compound, space group, case, theory, remark, longitudinal sound velocity v_l (polycrystalline) [km s⁻¹], aggregate shear-wave velocity V_S [km s⁻¹], Debye temperature from elastic constants [K], measured
Cr13Sn3, Pm-3m, -, PET-OMat-S (machine-learned potential), -, 5.241, 3.116, 424.8, -
Zn2Pd6B, "Fm-3m, No. 225", -, PET-MAD-S 1.6 (machine-learned potential), -, 4.698, 2.375, 328.4, -
MgLa3O, "Pm-3m, No. 221", -, MACE-MPA-0 (machine-learned potential), -, 3.947, 2.195, 244.0, -
MnGa2, "P4/mmm, No. 123", -, r2SCAN, -, 5.063, 2.956, 385.0, -
Zr8V3CrIr4, "Pm-3m, No. 221", -, PET-OMat-S (machine-learned potential), -, 4.957, 2.360, 303.3, -
PtRh3Al4, Im-3m, -, MACE-MPA-0 (machine-learned potential), doubtful: the cell is unstable against strain in DFT, 5.561, 2.709, 378.0, -
antiperovskite Ba3SnO, Pm-3m, -, MACE-MPA-0 (machine-learned potential), -, 3.641, 2.100, 216.1, -
ordered In0.75Ga0.25Sb, "I-42m, No. 121", -, PET-OMat-S (machine-learned potential), -, 3.399, 1.873, 190.4, -
LiVRuSi, "F-43m, No. 216", -, SG4, -, 7.204, 4.009, 577.8, -
IrPd3, "Pm-3m, No. 221", -, LDA, -, 5.126, 2.496, 346.3, -
MgZrPdAg, F-43m, -, PET-OMat-S (machine-learned potential), -, 4.263, 1.843, 234.5, -
PbNbS3, "Pm-3m, No. 221", -, PET-MAD-S 1.6 (machine-learned potential), -, 4.723, 2.059, 244.2, -
HfScIr2, "Fm-3m, No. 225", -, CHGNet 0.3.0 (machine-learned potential), doubtful: the cell is unstable against strain in DFT, 3.599, 1.015, 133.0, -
WCo7, Fm-3m, -, PET-OMat-S (machine-learned potential), -, 5.457, 3.087, 455.3, -
Mg4Ir8Al3Si, "Pm-3m, No. 221", -, SevenNet-l3i5 (machine-learned potential), -, 4.567, 2.214, 306.3, -
Ba3GeO, Pm-3m, on the lattice of Ba3SnO, LDA, -, 3.698, 2.195, 231.4, -
FeNi3, "I4/mmm, No. 139", -, PBEsol, -, 6.355, 3.434, 519.6, "FeNi3 (phase not stated): Debye temperature = 400 K (calorimetric, approximate value, specific heat)"
WPt7, "Fm-3m, No. 225", -, MACE-MPA-0 (machine-learned potential), -, 4.319, 1.988, 266.6, -
Cr3Mo5, "Im-3m, No. 229", -, SevenNet-l3i5 (machine-learned potential), -, 5.602, 2.192, 304.7, -
Mg2GeO4, "Fd-3m, No. 227", -, SevenNet-0 (machine-learned potential), -, 8.085, 4.581, 694.9, "longitudinal speed of sound = 8.54 km/s (spinel, polycrystal), transverse speed of sound = 4.9 km/s (spinel, polycrystal)"
MgMn2C, R3m, -, r2SCAN, -, 6.660, 4.066, 575.2, -
ScAgIn2, Fm-3m, -, r2SCAN, -, 3.564, 1.578, 191.6, -
TiC, "P63/mmc, No. 194", -, r2SCAN, -, 9.734, 5.672, 848.5, "TiC (Fm-3m): longitudinal speed of sound = 10.03 km/s (298 K), transverse speed of sound = 6.1 km/s (ceramic, 96% dense, pulse-echo ultrasonic), Debye temperature = 935 K (single crystal, 295 K, from elastic constants, ultrasonic coherent pulse/cw velocities along [110])"
Cd7Al, Fm-3m, -, PBEsol+D3(BJ)-ATM, -, 3.497, 1.681, 208.4, -
Rb2CdPbTe4, I-42m, on the lattice of Rb2CdGeTe4, PBEsol, -, 2.223, 1.077, 111.1, -
LiSmS2, R-3m, -, PBEsol, -, 4.177, 2.333, 283.1, -
TaMn2Ga, "Fm-3m, No. 225", -, MACE-MPA-0 (machine-learned potential), -, 5.605, 3.123, 431.1, -
beta-Mg2Si, -, -, PBEsol, -, 7.666, 4.796, 569.3, Debye temperature = 450 K (300 K)
ZrRuFeSn, "F-43m, No. 216", at the lattice parameters of ZrRuFeGe, SevenNet-0 (machine-learned potential), -, 5.455, 1.627, 225.0, -
BaB6, "Pm-3m, No. 221", -, PET-OMat-S (machine-learned potential), -, 8.282, 5.414, 790.3, Debye temperature = 824 K
Hf6TlGaN, "F-43m, No. 216", -, PET-OMat-S (machine-learned potential), -, 3.668, 1.663, 208.7, -
PbO, Fm-3m, -, PET-OMAD-S (machine-learned potential), -, 3.592, 1.923, 246.8, -